Simulation summary

When antifluorite Na2Se is calculated with revPBE, the atomic volume is 28.0 Å³ per atom. Experimentally, Na2Se (Fm-3m) has a volume of 26.31 Å³/atom (diffraction).
We ran r2SCAN on xenotime ErPO4 and found that its atomic volume is 11.6 Å³ per atom. Experimentally, it has a volume of 11.73 Å³/atom (diffraction).
When L12 ScAl3 is calculated with HSEsol, the atomic volume is 16.8 Å³ per atom.
We ran revPBE on Eu3Fe5O12 (space group Ia-3d) and found that its atomic volume is 12.7 Å³ per atom. Experimentally, Eu3Fe5O12 (Ia-3d) has a volume of 12.20 Å³/atom (diffraction).
We ran revTPSS on Pt2Si (space group I4/mmm) and found that its atomic volume is 15.2 Å³ per atom. As measured, it has a volume of 15.49 Å³/atom (diffraction).
When TaNi3 (space group P2_1/m) is calculated with HSEsol, the atomic volume is 11.6 Å³ per atom. Measurements on TaNi3 (Pmmn) find a volume of 12.22 Å³/atom (diffraction).
When α-Mg3Sb2 is calculated with HSE06, the atomic volume is 26.1 Å³ per atom. In experiments on it, the volume is 26.18 Å³/atom (diffraction).
When CuNb3O8 (space group P21/c) is calculated with r²SCAN+D3, the atomic volume is 11.4 Å³ per atom. When it is measured, the volume is 11.67 Å³/atom (diffraction).
We ran revPBE+D3 on scheelite LiGdF4 and found that its atomic volume is 12.7 Å³ per atom.
When NbRh3 (space group Pm-3m) is calculated with RPBE, the atomic volume is 15.0 Å³ per atom. Experiment gives it a volume of 14.43 Å³/atom (diffraction).
We ran B3LYP on Tl3VS4 (space group I-43m) and found that its atomic volume is 30.3 Å³ per atom. In experiments on Tl3VS4 (I-43m), the volume is 26.41 Å³/atom (diffraction).
We ran RPBE on MnV2O4 (space group Fd-3m) and found that its atomic volume is 11.2 Å³ per atom. Measurements on it find a volume of 11.04 Å³/atom (diffraction).
We ran r2SCAN on spinel CdCr2Se4 and found that its atomic volume is 22.5 Å³ per atom. In experiments on it, the volume is 22.07 Å³/atom (diffraction).
We ran rVV10 on B2 ScIr (space group Pm-3m) and found that its atomic volume is 17.2 Å³ per atom. Measurements on it find a volume of 16.48 Å³/atom (diffraction).
When Cs2MgGe3Se8 (space group P212121) is calculated with r²SCANh, the atomic volume is 32.6 Å³ per atom. When it is measured, the volume is 30.95 Å³/atom (293 K, diffraction).
We ran MS2 on NaCl-type LaN and found that its atomic volume is 18.3 Å³ per atom. In experiments on it, the volume is 18.30 Å³/atom (diffraction).
When chalcopyrite AgAlTe2 is calculated with PBEsol, the atomic volume is 29.9 Å³ per atom. As measured, it has a volume of 29.31 Å³/atom (diffraction).
When BeSO4 (space group I-4) is calculated with PBE0, the atomic volume is 12.0 Å³ per atom. Experiment gives it a volume of 11.59 Å³/atom (diffraction).
We ran HSE06 on Y2Fe14B (space group P4_2/mnm) and found that its atomic volume is 14.1 Å³ per atom. As measured, it has a volume of 13.54 Å³/atom (diffraction).
We ran MS2 on YCd4O(BO3)3 (space group Cm) and found that its atomic volume is 11.8 Å³ per atom. Experimentally, YCd4O(BO3)3 (Cm) has a volume of 11.94 Å³/atom (293 K, diffraction).
We ran rVV10 on zinc-blende CuCl and found that its atomic volume is 20.0 Å³ per atom. Experimentally, it has a volume of 19.90 Å³/atom (diffraction).
When CsCl-type TmAu (space group Pm-3m) is calculated with PBE, the atomic volume is 22.4 Å³ per atom. In the lab, TmAu (Pm-3m) shows a volume of 21.73 Å³/atom (diffraction).
We ran revPBE+D3 on 1:2 ordered perovskite Ba3MgTa2O9 and found that its atomic volume is 13.8 Å³ per atom. Measurements on Ba3MgTa2O9 (P-3m1) find a volume of 13.65 Å³/atom (diffraction).
When InF3 (space group R-3c) is calculated with BLYP, the atomic volume is 17.3 Å³ per atom. Measurements on it find a volume of 15.19 Å³/atom (diffraction).